Calculated properties

- ordered W$_{0.5}$Mo$_{0.5}$S$_{1.5}$Te$_{0.5}$ in P3m1, No. 156: rev-vdW-DF2 average volume per atom 19.6 A^3/atom
- Ba2TiPbO6 in P4/mmm: revPBE average volume per atom 15.2 A^3/atom
- lanthanum copper oxyselenide in P4/nmm, No. 129, biaxially strained by -2.4% in the (001) plane: DFT (PBEsol) average volume per atom 17.1 A^3/atom [expt.: unstrained LaCuOSe (P4/nmm): volume 18.19 Å³/atom (diffraction)]
- PtPdSi in Amm2, No. 38, biaxially strained by +0.8% in the (001) plane: DFT (PBEsol) average volume per atom 14.2 A^3/atom
- AgInPBr in P2/m, No. 10, pressurized to 3 GPa: r2SCAN meta-GGA average volume per atom 21.6 A^3/atom
- GeSiCSn in Cm, No. 8, biaxially strained by -1.5% in the (001) plane: DFT-LDA average volume per atom 17.2 A^3/atom
- BiSbTe3 in R3m: vdW-DF-C09 average volume per atom 33.6 A^3/atom
- Na6AsPO8 in P23: SevenNet-0 (machine-learned potential) average volume per atom 14.0 A^3/atom